We ran HSE06 hybrid DFT on the Li_Te defect in trigonal InSiTe3 in P-31m (1 out of 18) and found that its computed widest DOS gap near the Fermi level EF is 0.627 eV and its computed ε(lowest unoccupied) − ε(highest occupied) is 0.000 eV. We ran DD-RSH-CAM on a neutral potassium antisite on the rubidium site (site 2 of 2) in Rb4KF5 in Immm (30-atom supercell) and found that its computed widest DOS gap near the Fermi level EF is 11.97 eV and its computed ε(lowest unoccupied) − ε(highest occupied) is 11.97 eV. We ran DD-RSH-CAM on B incorporated on the Cu sublattice in SrCu2O2 (strontium copper oxide) in No. 141 (doped with 5% boron) and found that its computed widest DOS gap near the Fermi level EF is 3.069 eV and its computed ε(lowest unoccupied) − ε(highest occupied) is 3.069 eV. When undoped SrCu2O2 (tetragonal, I41/amd) is measured, the band gap is 3.3 eV (direct). We ran HISS on triclinic Bi4V2O11 in P-1 and found that its computed widest DOS gap near the Fermi level EF is 4.021 eV and its computed ε(lowest unoccupied) − ε(highest occupied) is 4.021 eV. We ran rVV10 on the Cr_W defect (site 4 of 4) in trigonal ordered WS0.5Se1.5 in P3m1 (1 out of 12) and found that its computed widest DOS gap near the Fermi level EF is 0.686 eV and its computed ε(lowest unoccupied) − ε(highest occupied) is 0.686 eV. When the Lu_Pb defect in B1 lead selenide (Lu doping level: 12.5%) is calculated with HSE06 hybrid DFT, the computed widest DOS gap near the Fermi level EF is 1.015 eV and the computed ε(lowest unoccupied) − ε(highest occupied) is 0.000 eV. In the lab, undoped PbSe (halite, Fm-3m) shows a band gap of 0.27 eV. When wurtzite-stannite MgCu2SiS4 is calculated with HSE06 hybrid DFT, the computed widest DOS gap near the Fermi level EF is 3.078 eV and the computed ε(lowest unoccupied) − ε(highest occupied) is 3.078 eV. In the lab, MgCu2SiS4 (Pmn21) shows a band gap of 3.2 eV (powder, UV/Vis/NIR diffuse reflectance). When monoclinic ordered In0.375Ga0.125Al0.5As in Cm is calculated with HSE06 hybrid DFT, the computed widest DOS gap near the Fermi level EF is 1.489 eV and the computed ε(lowest unoccupied) − ε(highest occupied) is 1.489 eV. We ran HSE06 hybrid DFT on the V_Ge[0] defect in monoclinic ordered MgGe0.5Si0.5O3 in P2_1/c (40-atom host supercell) and found that its computed widest DOS gap near the Fermi level EF is 4.038 eV, its computed ε(lowest unoccupied) − ε(highest occupied) is 1.195 eV, its net spin magnetization integrated over the cell is 4 Bohr magnetons and its largest on-site spin moment is 0.612 Bohr magnetons. We ran r2SCAN meta-GGA on a neutral Ag-on-Sr antisite in SrYAgSe3 in P21/m (24-atom cell) and found that its computed widest DOS gap near the Fermi level EF is 1.307 eV and its computed ε(lowest unoccupied) − ε(highest occupied) is 0.000 eV. We ran HSE06 hybrid DFT on TlCu2TaS4 in Pm and found that its computed widest DOS gap near the Fermi level EF is 2.862 eV and its computed ε(lowest unoccupied) − ε(highest occupied) is 2.862 eV. We ran HSE12+SOC on the V_S[0] defect in orthorhombic SnSCNF in Pnma (40-atom host supercell) and found that its computed widest DOS gap near the Fermi level EF is 3.978 eV and its computed ε(lowest unoccupied) − ε(highest occupied) is 3.978 eV. We ran DFT (PBEsol) on the Br_Cl defect (site 1 of 2) in monoclinic RbICl6 in C2/m (1 out of 24) (remark: doubtful: the cells may differ in a second way, such as a distortion that only some of them made, so their differences needn't come from the stated change) and found that its computed widest DOS gap near the Fermi level EF is 1.929 eV and its computed ε(lowest unoccupied) − ε(highest occupied) is 1.929 eV. When Sr4Ti3O10 in I4/mmm is calculated with HSE06 hybrid DFT, the computed widest DOS gap near the Fermi level EF is 3.304 eV and the computed ε(lowest unoccupied) − ε(highest occupied) is 3.304 eV. In the lab, Sr4Ti3O10 (I4/mmm) shows a band gap of 3.39 eV (film, 49.3 nm, in the basal plane, ellipsometry and reflectivity). We ran DD-RSH-CAM on trigonal La3Y2LuO9 in P3m1 and found that its computed widest DOS gap near the Fermi level EF is 4.806 eV and its computed ε(lowest unoccupied) − ε(highest occupied) is 4.806 eV. When the Sb_Te defect (site 2 of 2) in orthorhombic SrAl2Te4 in Cccm (1 out of 24) is calculated with DD-r2SCANH (remark: doubtful), the computed widest DOS gap near the Fermi level EF is 1.193 eV. When Na4BaAs2 in R-3m is calculated with DD-PBE0, the computed widest DOS gap near the Fermi level EF is 1.210 eV and the computed ε(lowest unoccupied) − ε(highest occupied) is 1.210 eV. We ran HSE06 hybrid DFT on tetragonal Li5PS in P4/mmm and found that its computed widest DOS gap near the Fermi level EF is 2.113 eV and its computed ε(lowest unoccupied) − ε(highest occupied) is 2.113 eV. We ran HSE06 hybrid DFT on the V_Ga[0] defect in monoclinic BiGaO3 in P2_1/c (40-atom host supercell) and found that its computed widest DOS gap near the Fermi level EF is 1.696 eV, its computed ε(lowest unoccupied) − ε(highest occupied) is 0.890 eV, its net spin magnetization integrated over the cell is 1 Bohr magnetons and its largest on-site spin moment is 0.216 Bohr magnetons. When monoclinic Cd5B3O9F in Cm is calculated with r2SCAN0, the computed widest DOS gap near the Fermi level EF is 4.510 eV and the computed ε(lowest unoccupied) − ε(highest occupied) is 4.510 eV. We ran MS2 on orthorhombic aluminum tetraoxycarbide in Cmc2_1 and found that its computed widest DOS gap near the Fermi level EF is 4.197 eV and its computed ε(lowest unoccupied) − ε(highest occupied) is 4.197 eV. We ran DD-RSH-CAM on Ag substituting for V in B-V2O5 in C2/c (1 in 8) (remark: doubtful) and found that its computed widest DOS gap near the Fermi level EF is 1.555 eV. Experiment gives undoped V2O5 (Pmmn) a band gap of 2.23 eV. When B substituting for Si in SiO2 in Im-3m (1 in 8) is calculated with HSE06 hybrid DFT, the computed widest DOS gap near the Fermi level EF is 5.983 eV, the computed ε(lowest unoccupied) − ε(highest occupied) is 1.011 eV, the net spin magnetization integrated over the cell is 1 Bohr magnetons and the largest on-site spin moment is 0.199 Bohr magnetons. In experiments on undoped SiO2 (amorphous, fused silica), the band gap is 9.0 eV (298 K). We ran HSE06 hybrid DFT on rhombohedral LaFeAl2O6 in R3 (remark: not the ground state) and found that its computed widest DOS gap near the Fermi level EF is 3.605 eV, its computed ε(lowest unoccupied) − ε(highest occupied) is 3.605 eV and its largest on-site spin moment is 4.152 Bohr magnetons. When RbAg3Te2 in P-3m1 is calculated with HSE06 hybrid DFT, the computed widest DOS gap near the Fermi level EF is 2.390 eV and the computed ε(lowest unoccupied) − ε(highest occupied) is 2.390 eV. We ran HSE06 hybrid DFT on orthorhombic ordered Sc0.5In0.5N in Pmma and found that its computed widest DOS gap near the Fermi level EF is 1.931 eV and its computed ε(lowest unoccupied) − ε(highest occupied) is 1.931 eV. We ran HSE03 on tetragonal LaVO4 in I41/amd and found that its computed widest DOS gap near the Fermi level EF is 4.325 eV and its computed ε(lowest unoccupied) − ε(highest occupied) is 4.325 eV. In experiments on LaVO4 (monoclinic monazite, P21/c), the band gap is 3.5 eV (powder). We ran HSE06 hybrid DFT on Ag3AsS4 in Pmn21 and found that its computed widest DOS gap near the Fermi level EF is 1.617 eV and its computed ε(lowest unoccupied) − ε(highest occupied) is 1.617 eV. When the Hg_Ga defect in tetragonal InGaWO6 in P-42_1m (1 out of 4) is calculated with MS0, the computed widest DOS gap near the Fermi level EF is 1.336 eV and the computed ε(lowest unoccupied) − ε(highest occupied) is 0.000 eV. We ran HSE06 hybrid DFT on the Zn_Al defect in monoclinic sodium tetrafluoroaluminate in P2_1/m (1 out of 4) and found that its computed widest DOS gap near the Fermi level EF is 7.470 eV, its computed ε(lowest unoccupied) − ε(highest occupied) is 1.209 eV, its net spin magnetization integrated over the cell is 1 Bohr magnetons and its largest on-site spin moment is 0.278 Bohr magnetons. When the H_i[0] defect in tetragonal GaB4P4Sb in I-4 (30-atom host supercell) is calculated with r2SCAN+D4, the computed widest DOS gap near the Fermi level EF is 0.735 eV and the computed ε(lowest unoccupied) − ε(highest occupied) is 0.000 eV. When the Hg_Ag defect (site 1 of 2) in tetragonal Ag2CuAsS4 in I-4 (1 out of 8) is calculated with DFT (PBEsol), the computed widest DOS gap near the Fermi level EF is 0.326 eV and the computed ε(lowest unoccupied) − ε(highest occupied) is 0.000 eV.